Simulation summary

formula  space group  theory  remark  result  observed
FeMnO4Y  Imma, orthorhombic  DFT (r2SCAN)  -  magnetic moment 0.00 μB/atom  -
AlMn2Rh4Si  P4/mmm, tetragonal  DFT-PBE  -  volume 13.6 Å³/atom  -
BaMn2P2  P-3m1  DFT (r2SCAN)  -  largest atomic moment 3.91 μB; magnetisation 0.00 T; lead of parallel spins over the best other order -328.5 meV per magnetic atom  BaMn2P2 (ThCr2Si2-type tetragonal, I4/mmm): ordered moment 4.2 μB (powder, for Mn, neutron diffraction)
K3CeF6  P21/c  r²SCAN+U  the magnetic order is undecided  largest atomic moment 0.93 μB; magnetisation 0.06 T; lead of parallel spins over the best other order 0.0 meV per magnetic atom  -